DFT results

| Compound | Symmetry | System | Theory | Remark | Result | expt. |
|---|---|---|---|---|---|---|
| Heusler TiFe2Sn | Fm-3m | - | DFT (r2SCAN) | - | cell volume per atom 13.4 Å^3/atom | volume = 14.01 Å³/atom (diffraction) |
| tetragonal Zn2MgO3 | I-4m2, #119 | neutral point defect V_Mg, -2.4% biaxial (001) strain, 30-atom supercell, elemental reference states | revPBE+D3(BJ) | doubtful: it includes the strain energy of another functional's geometry | defect formation energy 8.13 eV | - |
| monoclinic gallium oxide(100) surface | - | 18.2 Å thin film | revPBE+D3(BJ) | - | surface energy γ 0.94 J m-2 | - |
| trigonal ordered In0.5Ga0.5Se | P-3m1, #164 | two-dimensional crystal, 1-layer | HSE06@PBE | doubtful | IP 6.49 eV | - |
| cubic ordered Al0.75Ga0.25N | Pm-3m, #221 | neutral point defect V_N (next to 6 Al), supercell size: 32 atoms | DFT-PBEsol | - | calculated largest spacing between adjacent energy levels near the Fermi level 1.821 eV; calculated ε(lowest unoccupied) − ε(highest occupied) 0.000 eV | Al0.75Ga0.25N (alloy, wurtzite, P63mc): band gap = 5.25 eV (film, 300 K, deep-UV photoluminescence) |
| orthorhombic ordered Cd0.5Zn0.5Te | Pmn21, #31 | - | DFT (r2SCAN) | - | cell parameter a 4.455 Å; lattice parameter b 7.795 Å; lattice parameter c 7.319 Å; mass per unit volume 5.659 g/cm³; mean nearest-neighbour distance 2.694 Å; smallest interatomic separation 2.643 Å | - |
| tetragonal ferrous chloride(100) surface | P42/mnm, #136 | 5.9 Å thin film | DFT-PBE | not the ground state | surface energy γ 0.00 J m-2 | - |
| tetragonal TaZr4C5(110) surface | I4/mmm, #139 | 4.6 Å thin film | DFT-PBEsol | - | mean nearest-neighbour distance 2.195 Å; vertical distance between the film's topmost and bottommost nuclei 2.262 Å; smallest interatomic separation 2.083 Å | - |
| monoclinic In2MgSb(010) surface | Cm, #8 | 10.3 Å thin film | DFT-PBEsol | - | electronic DOS in a window of about ±0.2 eV centered on the Fermi energy 0.415 states/eV per atom | - |
| rhombohedral Al3ScO6 | R3, #146 | - | hybrid DFT (HSE06) | - | calculated largest spacing between adjacent energy levels near the Fermi level 7.203 eV; calculated ε(lowest unoccupied) − ε(highest occupied) 7.203 eV | - |
| orthorhombic BiLiCl2Br2 | Cmmm, #65 | two-dimensional crystal, 2-layer slab | PBE0@PBE | - | CBM depth below vacuum 3.38 eV | - |
| B2 ruthenium aluminide(110) surface | - | 10.6 Å thin film | DFT-PBEsol | - | electronic DOS in a window of about ±0.2 eV centered on the Fermi energy 0.983 states/eV per atom | - |
| trigonal ordered Sc0.5Al0.5N(11-20) surface | P3m1, #156 | 5.0 Å thin film | revPBE | - | CBM depth below vacuum 2.06 eV | - |
| BeGeAs2 | P3m1 | (11-20) surface, 7.6 Å film | DFT-PBE | - | calculated band gap 0.70 eV | - |
| CrB-type calcium monosilicide | - | - | DFT-PBEsol | - | cell parameter a 4.474 Å; lattice parameter b 10.67 Å; lattice parameter c 3.867 Å | a = 4.59, b = 10.795, c = 3.91 Å (diffraction, on the paper's own axes) |
| tetragonal ZnLiPTe4 | I-4, #82 | - | DFT-PBEsol | - | cell volume per atom 30.1 Å^3/atom | - |
| monoclinic ordered In0.4Ga0.6As | Cm, #8 | neutral point defect In_Ga (site 3 of 3), pure-element reservoirs, 40-atom supercell | MACE-MPA-0 (machine-learned potential) | - | defect formation energy 0.19 eV | - |
| cubic MnV | Pm-3m, #221 | neutral antisite vanadium on the Mn sublattice, Mn-rich environment, 32 atoms per supercell | SCAN | doubtful: it includes the strain energy of another functional's geometry | defect formation energy 1.23 eV | - |
| B3 magnesium oxide(110) surface | - | 9.6 Å thin film | rigid-ion Morse (force field) | - | surface energy γ 1.28 J m-2 | MgO (Fm-3m): mean surface energy = 1.04 J/m² (total surface energy, extrapolated to 0 K, heat of solution) |
| trigonal selenium | P3121, #152 | neutral point defect H_i, pure-element reservoirs, 27-atom supercell | DFT-PBEsol | - | defect formation energy 0.98 eV | - |
| GeSiCSn | R3m | - | DFT-PBE | - | cell parameter a 3.723 Å; lattice parameter c 38.04 Å | - |
| monoclinic calcium orthogermanate | P21/c, #14 | point defect N_O (site 2 of 4), 1 out of 16 | PW91 | doubtful: it includes the strain energy of another functional's geometry | substitution energy E_sub 5.35 eV | - |
| ZrO2 | Ccce | neutral Zr vacancy, under +2% of biaxial strain in the (110) plane, 24-atom cell, Zr-rich | DFT (LDA) | - | defect formation energy 17.16 eV | - |
| tetragonal In3Sb2P | I-4m2, #119 | - | PET-OMat-S (machine-learned potential) | - | modulus of rigidity (Hill average) 22.22 GPa; E_Hill 56.78 GPa; C11 78.68 GPa; C12 17.75 GPa; C13 31.96 GPa; C33 61.86 GPa | - |
| trigonal Al3Ga3As3SbP2 | P31m, #157 | point defect Zn_Ga, 1 out of 9 | PET-MAD-S 1.6 (machine-learned potential) | - | substitution energy E_sub 0.45 eV | - |
| hexagonal PtTe(10-10) surface | P63/mmc, #194 | 18.3 Å thin film | DFT-PBEsol | - | surface energy γ 0.51 J m-2 | - |
| cubic MnCo2Ti | Fm-3m, #225 | - | DFT (LDA) | - | cell volume per atom 11.4 Å^3/atom | - |
| orthorhombic ordered In0.6Al0.4P | Imm2, #44 | - | SevenNet-0 (machine-learned potential) | - | K_0 66 GPa | - |
| orthorhombic Al2Ba3Si2(010) surface | Immm, #71 | 5.0 Å thin film | DFT-PBEsol | - | mean nearest-neighbour distance 2.803 Å; vertical distance between the film's topmost and bottommost nuclei 4.660 Å; smallest interatomic separation 2.498 Å | - |
| trigonal Ga3Ni2(0001) surface | P-3m1, #164 | 4.9 Å thin film | DFT-PBE | - | work function φ 4.60 eV | - |
| rutile iridium oxide | - | neutral point defect V_O, Ir-rich environment, 24 atoms per supercell | DFT-PBEsol | - | defect formation energy 2.27 eV | - |
| rhombohedral Ge7Si5 | R3, #146 | point defect P_Si (site 1 of 5), 1 out of 10 | revTPSS | doubtful: it includes the strain energy of another functional's geometry | substitution energy E_sub 0.40 eV | - |